First-principles data

Within DFT (PBEsol), Pb substituting for Al (site 1 of 2) in InAl2P3 [R3] (1 in 16) is found to have a theoretical largest energy gap near the Fermi level of 0.908 eV and a theoretical ε(lowest unoccupied) − ε(highest occupied) of 0.000 eV.
When Nb2O5 (amorphous) is measured, the band gap is 3.4 eV. Within DD-RSH-CAM, B-Nb2O5 [C2/c, No. 15] is found to have a theoretical largest energy gap near the Fermi level of 4.995 eV and a theoretical ε(lowest unoccupied) − ε(highest occupied) of 4.995 eV.
La substituting for Y (site 1 of 4) in Y4Al4O11 [Pm] (1 in 8) was studied in r2SCAN meta-GGA, where its theoretical largest energy gap near the Fermi level equals 2.515 eV and its theoretical ε(lowest unoccupied) − ε(highest occupied) equals 2.148 eV.
Within GW (G₀W₀@r²SCAN), CdHgSSe [Pm, No. 6] (remark: doubtful: the k-mesh, or the interpolation on it, may be too coarse) is found to have a theoretical largest energy gap near the Fermi level of 0.388 eV and a theoretical ε(lowest unoccupied) − ε(highest occupied) of 0.388 eV.
When undoped Sr2SnO4 (Cmce) is measured, the optical gap is 4.6 eV (roughly, at an unstated temperature, by optical absorption). Cr substituting for Sn in Sr2SnO4 [P42/ncm] (1 in 4) was studied in r2SCAN meta-GGA, where its theoretical largest energy gap near the Fermi level equals 1.186 eV and its theoretical ε(lowest unoccupied) − ε(highest occupied) equals 0.589 eV.
In experiments on undoped MgSiO3 (enstatite, Pbca), the band gap is 8.8 eV (300 K, normal-incidence specular reflectance). A substitutional Cr impurity at the Si site in high-pressure clinoenstatite (MgSiO3) [C2/c, No. 15] (1 in 8) was studied in r2SCAN meta-GGA, where its theoretical largest energy gap near the Fermi level equals 1.999 eV and its theoretical ε(lowest unoccupied) − ε(highest occupied) equals 1.999 eV.
A substitutional P impurity at the O site (site 2 of 3) in strontium tantalum oxide (SrTa4O11) [P6_322, No. 182] (1 in 22) was studied in SCAN0, where its theoretical largest energy gap near the Fermi level equals 2.993 eV, its theoretical ε(lowest unoccupied) − ε(highest occupied) equals 2.993 eV, its total magnetic moment per cell equals 1 μB and its largest single-site spin moment (m_max) equals 0.395 μB.
The neutral Se self-interstitial in K3BiAs6Se12 [P-3, No. 147] (44-atom cell) was studied in PBEsol+D3, where its theoretical largest energy gap near the Fermi level equals 1.303 eV and its theoretical ε(lowest unoccupied) − ε(highest occupied) equals 1.303 eV.